Calculated properties

Compound, Space group, Case, experimental value, Theory, Remark, Volume [Å³/atom]
TaIr5, "Cmmm, orthorhombic", -, -, SevenNet-0 (machine-learned potential), -, 15
LiAgAl2Te4, "I-4, tetragonal", -, -, PET-MAD-S 1.6 (machine-learned potential), -, 30
SrMnRhAs2, "F222, orthorhombic", -, -, SevenNet-0 (machine-learned potential), -, 20
FeGaGe, "F-43m, cubic", -, -, r²SCAN, "doubtful: a missing or small moment may come from starting with too little spin, or none", 15
SiSbTe3, "R-3, rhombohedral", -, -, optPBE-vdW, -, 34
CdZnO2, "P3m1, trigonal", -, -, r²SCAN, -, 14
Cd3Zn3S2Se4, "P3m1, trigonal", -, -, HSE06, -, 25
NbNi2Mg, P4/mmm, -, -, SCAN, -, 15
Ag4Co, "I4/m, tetragonal", -, -, BEEF-vdW, -, 17
YN, "P63/mmc, hexagonal", -, YN (Fm-3m): volume 14.65 Å³/atom (diffraction), LDA, -, 16
C16 Zr2Ni, -, -, volume 18.47 Å³/atom (diffraction), rVV10, -, 19
HfPtNiSi2, I-4m2, -, -, r²SCAN+rVV10, -, 14
InAl2N3, P3m1, -, -, SevenNet-l3i5 (machine-learned potential), -, 12
LiSrSb, "P4/nmm, tetragonal", -, LiSrSb (Pnma): volume 27.29 Å³/atom (diffraction), HSE06, -, 28
MgHfRh4Zn2, P4/mmm, -, -, LDA, -, 14
Te3SeO8, C2, at 4 GPa, Te3SeO8 (P-1) at ambient pressure: volume 14.64 Å³/atom (diffraction), r²SCAN, -, 14
PH2F3, "Cmcm, orthorhombic", at 0.5 GPa, -, rVV10, -, 11
MoZn4, "Im-3m, cubic", -, -, WC, -, 20
Gd3GaO, "Pm-3m, cubic", -, -, HSE06, not the ground state, 22
CaLaCuGa, F-43m, -, -, rVV10, -, 25
Bi2In2S5O, "P1, triclinic", -1.5% biaxial strain in the (010) plane, -, r²SCAN+SOC, -, 23
chalcopyrite BeSiAs2, -, -, -, PET-OMat-S (machine-learned potential), -, 19
Ti3N2, "R-3c, rhombohedral", -, -, r²SCAN+D3(BJ), -, 11
Hf4CB3, "P4/mmm, tetragonal", -, -, LDA, -, 13
HfTa3CN3, "Pm-3m, cubic", -, -, HSE03, -, 11
PdAuZn, "Cm, monoclinic", -2.25% biaxial strain in the (001) plane, -, LDA, -, 14
Ta4ZrNbW2Co4, "Amm2, orthorhombic", +1.5% biaxial strain in the (001) plane, -, PBEsol, -, 15
LaRuZnB2, "I-4m2, tetragonal", -, -, vdW-DF, -, 16
ZrV2C, "Cmcm, orthorhombic", -, -, HSE06, -, 13
BaRuNiAs2, "I-4m2, tetragonal", -, -, SevenNet-0 (machine-learned potential), doubtful: it relaxed to a cell whose proportions differ from the given one's by over 8%, 21
Hf2SnS6, "P-3m1, trigonal", at 0.5 GPa, -, r²SCAN+D3(BJ)+SOC, -, 22
SnSi7, "Amm2, orthorhombic", +0.75% uniaxial strain along [001], -, PET-MAD-S 1.6 (machine-learned potential), -, 22